DFT results

Measurements on unstrained PdK2C2 (P-3m1) find a highest zone-centre phonon of 1850 cm⁻¹ (powder, Raman). We ran GGA-PBEsol on PdK2C2 [P-3m1] ([0001] axis strained uniaxially by +1.5%) (remark: without LO-TO splitting) and found that its highest zone-center phonon is 1792 cm-1.

When rock-salt YS [Fm-3m] (+2% uniaxial strain along [110]) is calculated with GGA-PBEsol (remark: without LO-TO splitting), the highest zone-center phonon is 300 cm-1.

In the lab, LaPO4 (P21/c) shows a highest zone-centre phonon of 1092 cm⁻¹ (powder, 295 K, infrared absorption). When xenotime-type LaPO4 is calculated with GGA-PBEsol (remark: without LO-TO splitting), the highest zone-center phonon is 998 cm-1.

We ran GGA-PBEsol on Zn2MgO3 [I-4m2] (remark: without LO-TO splitting) and found that its highest zone-center phonon is 579 cm-1.

We ran PET-OMAD-S (machine-learned potential) on KSnAs [P63mc] (remark: without LO-TO splitting) and found that its highest zone-center phonon is 209 cm-1.

When marcasite-type FeSe2 [Pnnm] ([001] axis strained uniaxially by -2%) is calculated with GGA-PBEsol (remark: without LO-TO splitting), the highest zone-center phonon is 338 cm-1.

When Ga2LiGe [Fm-3m] is calculated with PET-MAD-S 1.6 (machine-learned potential) (remark: without LO-TO splitting), the highest zone-center phonon is 246 cm-1.

In experiments on unstrained BaS (Fm-3m), the highest zone-centre phonon is 150 cm⁻¹ (infrared reflection TO mode). When B1 BaS (biaxially strained by +0.75% in the (111) plane) is calculated with GGA-PBEsol (remark: without LO-TO splitting), the highest zone-center phonon is 145 cm-1.

Measurements on unstrained AlAs (zinc blende, F-43m) find a highest zone-centre phonon of 363 cm⁻¹ (Raman). We ran GGA-PBEsol on zinc-blende AlAs [F-43m] (+4.5% uniaxial strain along [001]) (remark: without LO-TO splitting) and found that its highest zone-center phonon is 350 cm-1.

In experiments on CeO2 (cubic fluorite, Fm-3m) at ambient pressure, the highest zone-centre phonon is 462 cm⁻¹ (powder, Raman spectroscopy). We ran GGA-PBEsol on cubic CeO2 (10 GPa) (remark: without LO-TO splitting) and found that its highest zone-center phonon is 467 cm-1.

We ran GGA-PBEsol on CsCl-type AlCo (6 GPa) (remark: without LO-TO splitting) and found that its highest zone-center phonon is 359 cm-1.

We ran GGA-PBEsol on TiTaCN [P4/mmm] (remark: without LO-TO splitting) and found that its highest zone-center phonon is 631 cm-1.

When ordered Sc0.5In0.5N [P-4m2] is calculated with GGA-PBE (remark: without LO-TO splitting), the highest zone-center phonon is 572 cm-1.

Experimentally, GaLiTe2 (I-42d) at ambient pressure has a highest zone-centre phonon of 340 cm⁻¹ (Raman and infrared spectra). We ran GGA-PBEsol on chalcopyrite GaLiTe2 [I-42d] (2 GPa) (remark: without LO-TO splitting) and found that its highest zone-center phonon is 366 cm-1.

We ran GGA-PBEsol on InSc2N3 [I4/mmm] (remark: without LO-TO splitting) and found that its highest zone-center phonon is 571 cm-1.

We ran GGA-PBEsol on B2 RuTi [Pm-3m] (remark: without LO-TO splitting) and found that its highest zone-center phonon is 232 cm-1.

In the lab, unstrained SiO2 (P42/mnm) shows a highest zone-centre phonon of 966.2 cm⁻¹ (Raman). When stishovite (SiO2) [P42/mnm] ([110] axis strained uniaxially by +1%) is calculated with GGA-PBEsol (remark: without LO-TO splitting), the highest zone-center phonon is 917 cm-1.

When AlB2-type TiB2 [P6/mmm] (uniaxial [1-100] strain of +2.4%, laterally clamped) is calculated with r²SCAN (remark: without LO-TO splitting), the highest zone-center phonon is 867 cm-1.

We ran GGA-PBEsol on SrP [P-62m] (remark: without LO-TO splitting) and found that its highest zone-center phonon is 423 cm-1.

We ran GGA-PBEsol on AlIn2PAs2 [I-4m2] (remark: without LO-TO splitting) and found that its highest zone-center phonon is 354 cm-1.

When GaLiSe2 [I-42d] is calculated with GGA-PBEsol (remark: without LO-TO splitting), the highest zone-center phonon is 343 cm-1.

In the lab, CoLiO2 (rhombohedral layered, R-3m) at ambient pressure shows a highest zone-centre phonon of 595 cm⁻¹ (Raman spectroscopy). We ran GGA-PBEsol on HT-CoLiO2 (1.5 GPa) (remark: without LO-TO splitting) and found that its highest zone-center phonon is 591 cm-1.

When AlLi2Ti [Fm-3m] is calculated with MACE-MPA-0 (machine-learned potential) (remark: without LO-TO splitting), the highest zone-center phonon is 435 cm-1.

When Mo3RuN4 [P-6m2] is calculated with GGA-PBEsol (remark: without LO-TO splitting), the highest zone-center phonon is 604 cm-1.